{"compound": "ReMgSrBaO6", "space_group": "F-43m", "system": "+1.5% strain along the [001] axis, no transverse cell relaxation", "method": "DFT (PBE)", "net magnetic moment μ [μB/atom]": 0.10}
{"compound": "PdFe3F8", "space_group": "P1", "method": "r2SCAN meta-GGA", "net magnetic moment μ [μB/atom]": 0.00}
{"compound": "CoCrCl6", "space_group": "R3", "method": "rev-vdW-DF2", "net magnetic moment μ [μB/atom]": 0.38}
{"compound": "PtCoFe", "space_group": "Imm2", "method": "revTPSS", "net magnetic moment μ [μB/atom]": 1.63}
{"compound": "lanthanum chromite", "space_group": "R-3c", "method": "HSE06 hybrid DFT", "net magnetic moment μ [μB/atom]": 0.00}
{"compound": "CuZn3O4", "space_group": "P3m1", "system": "on the lattice of CdZn3O4", "method": "DFT (PBE)", "net magnetic moment μ [μB/atom]": 0.07}
{"compound": "Mn2V8O15F5", "space_group": "Amm2", "method": "PBE+U", "net magnetic moment μ [μB/atom]": 0.63}
{"compound": "Ni5Pd3", "space_group": "Pm", "system": "under biaxial strain of -2.4% in the (001) plane", "method": "AM05", "net magnetic moment μ [μB/atom]": 0.53}
{"compound": "CoAl", "space_group": "P63/mmc", "method": "WC", "net magnetic moment μ [μB/atom]": 0.24}
{"compound": "ZnMn3C", "space_group": "Pm-3m", "system": "in the ferromagnetic phase", "measured": "ZnMn3C (cubic perovskite, Pm-3m): saturation moment per atom 0.942 μB (ferromagnetic cubic phase, extrapolated from 231 K)", "method": "DFT (PBE)", "net magnetic moment μ [μB/atom]": 1.15}
{"compound": "VWS4", "space_group": "P-6m2", "system": "+0.5% strain applied along the [1-100] axis", "method": "DFT (PBE)", "net magnetic moment μ [μB/atom]": 0.13}
{"compound": "CrYGe3", "space_group": "P63/mmc", "system": "opposite spins on successive (0001) layers", "method": "r2SCAN meta-GGA", "net magnetic moment μ [μB/atom]": 0.00}
{"compound": "Hf2ZrCr2N5", "space_group": "R3m", "method": "DFT (PBEsol)", "net magnetic moment μ [μB/atom]": 0.47}
{"compound": "MnNBr", "space_group": "P-6m2", "method": "rVV10", "remark": "not the ground state", "net magnetic moment μ [μB/atom]": 1.33}
{"compound": "CoZn5O6", "space_group": "P3m1", "method": "DFT (PBEsol)", "net magnetic moment μ [μB/atom]": 0.25}
{"compound": "VFeBr6", "system": "sheet, +1.6% biaxial strain in its plane", "method": "HSEsol", "remark": "not the ground state", "net magnetic moment μ [μB/atom]": 0.88}
{"compound": "SnMn4N4", "space_group": "P-43m", "system": "using the Cu4SnN4 cell parameters", "method": "DFT (PBEsol)", "remark": "doubtful", "net magnetic moment μ [μB/atom]": 0.81}
{"compound": "hcp Co", "space_group": "P63/mmc", "measured": "saturation moment per atom 1.72 μB (bulk)", "method": "r2SCAN meta-GGA", "net magnetic moment μ [μB/atom]": 1.76}
{"compound": "NbVO4", "space_group": "I-4m2", "method": "optB88-vdW", "net magnetic moment μ [μB/atom]": 0.31}
{"compound": "FeIrBi2O6", "space_group": "P4mm", "method": "r2SCAN meta-GGA", "net magnetic moment μ [μB/atom]": 0.51}
{"compound": "CrVCSi", "space_group": "R3m", "method": "DFT (PBEsol)", "net magnetic moment μ [μB/atom]": 0.09}
{"compound": "AlMnK2F7", "space_group": "Imma", "method": "PBE+U", "net magnetic moment μ [μB/atom]": 0.00}
{"compound": "cubic perovskite strontium ferrate(IV)", "measured": "saturation moment per atom 0.7 μB (in a saturating field, 4 K, pulsed-field magnetization along [111])", "method": "PBE+U", "net magnetic moment μ [μB/atom]": 0.81}
{"compound": "Li3Mn2La", "space_group": "P6/mmm", "system": "-2.4% strain applied along the [1-100] axis", "method": "DFT (PBEsol)", "net magnetic moment μ [μB/atom]": 0.00}
{"compound": "ErS2", "space_group": "P4/nmm", "method": "HSE06 hybrid DFT", "net magnetic moment μ [μB/atom]": 1.00}
{"compound": "MnHfCaSrO6", "space_group": "Pmmm", "method": "DFT (PBEsol)", "net magnetic moment μ [μB/atom]": 0.30}
{"compound": "Mg2MnZnO4", "space_group": "P4mm", "method": "HSE06 hybrid DFT", "remark": "not the ground state", "net magnetic moment μ [μB/atom]": 0.62}
{"compound": "AlMnSr2O5", "space_group": "Ima2", "method": "r2SCAN meta-GGA", "net magnetic moment μ [μB/atom]": 0.44}
{"compound": "Sn2Mn3V3", "space_group": "Pm", "system": "under 5 GPa", "method": "DFT-LDA", "remark": "doubtful", "net magnetic moment μ [μB/atom]": 0.47}
{"compound": "PtFeB2", "space_group": "Imma", "system": "using the FeNiB2 cell parameters", "method": "DFT (PBE)", "net magnetic moment μ [μB/atom]": 0.12}
{"compound": "L12 FeNi3", "space_group": "Pm-3m", "measured": "saturation moment per atom 1.2 μB (Cu3Au type, 0 K, ordered state)", "method": "DFT (PBE)", "net magnetic moment μ [μB/atom]": 1.18}
{"compound": "L10 NiFe", "space_group": "P4/mmm", "measured": "Fe0.5Ni0.5 (alloy, Fm-3m): saturation moment per atom 1.69 μB (experimental value quoted from Swartzendruber et al.)", "method": "r2SCAN meta-GGA", "net magnetic moment μ [μB/atom]": 1.76}